DFT (PBEsol) predicts that the (0001) surface of β-MoSi2 (P6222) (4.4 Å film) has a work function of 4.32 eV. Experimentally, MoSi2 (I4/mmm) has a work function of 4.5 eV. PBE0@PBE gives a carbon-on-nitrogen substitution (CN) (site 2 of 4) in monoclinic Si₂GeN₄ (P2₁/m, #11) (1 in every 16 substituted) a calculated widest gap near the Fermi level of 2.649 eV, a calculated gap between filled and empty levels of 2.642 eV and a largest spin moment on one atom of 0.224 μB. MS2 predicts that rock salt PbTe (Fm3̄m, #225) has a calculated smallest direct gap of 0.805 eV. Experimentally, it has a smallest direct gap of 0.32 eV (rocksalt, 300 K, direct). BLYP gives a phosphorus-on-oxygen substitution (PO) (site 3 of 4) in orthorhombic ZnSiO₃ (Imm2, #44) (1 in every 30 substituted) a net spin moment of the cell of 1 μB and a largest spin moment on one atom of 0.502 μB. SevenNet-l3i5 (machine-learned potential) predicts that cubic NiO (Fm3̄m, #225) has a volume of 9.4 Å³ per atom. In experiments on it, the volume is 9.11 Å³/atom (diffraction). HSE06@PBE gives a (001)-oriented slab of ZrO₂ (around 8 angstroms thick, outermost zirconium swapped out for germanium) an ionization potential of 8.30 eV. DFT (PBEsol) predicts that Ni4GeSi3 (Pm) has a density of states within about 0.4 eV of the Fermi level of 0.280 states/eV per atom. r2SCAN meta-GGA gives a nitrogen-on-oxygen substitution (NO) in stishovite (SiO₂) (biaxial ε∥ = +1% on (001), doping level 1/16) a calculated widest gap near the Fermi level of 4.216 eV and a calculated gap between filled and empty levels of 1.670 eV. In experiments on undoped SiO2 (P42/mnm), the optical gap is 8.75 eV (single crystal, 290 K, optical absorption threshold).